Calculated properties

rock-salt NbC, +0.75% (001) biaxial strain / PBE (remark: without LO-TO splitting) / highest zone-center phonon frequency 531 cm⁻¹ [lab value: unstrained NbC (Fm-3m): zone-centre TO phonon = 17 THz (zone-centre optical mode, TO and LO not distinguished)]
ZrHfCN (space group P4/mmm), under 3 GPa pressure / PBEsol (remark: without LO-TO splitting) / highest zone-center phonon frequency 558 cm⁻¹
intermetallic WAl$_3$ (space group I4/mmm) / PBEsol (remark: without LO-TO splitting) / highest zone-center phonon frequency 374 cm⁻¹
CuAlTi2O6 (space group R3) / MACE-MPA-0 (machine-learned potential) (remark: without LO-TO splitting) / highest zone-center phonon frequency 674 cm⁻¹
intermetallic Na$_4$AgTl$_3$ (space group P$\bar{4}$m2) / PBEsol (remark: without LO-TO splitting) / highest zone-center phonon frequency 195 cm⁻¹
CuPt-ordered Ga$_2$PAs / GFN1-xTB (tight binding) (remark: without LO-TO splitting) / highest zone-center phonon frequency 303 cm⁻¹
fluorite CaF$_2$, [001] axis strained uniaxially by +1% / PBEsol (remark: without LO-TO splitting) / highest zone-center phonon frequency 321 cm⁻¹ [lab value: unstrained CaF2 (fluorite, Fm-3m): highest zone-centre phonon = 320 cm⁻¹ (Raman spectroscopy)]
AlB3N3P (space group P3m1) / GFN1-xTB (tight binding) (remark: without LO-TO splitting) / highest zone-center phonon frequency 1025 cm⁻¹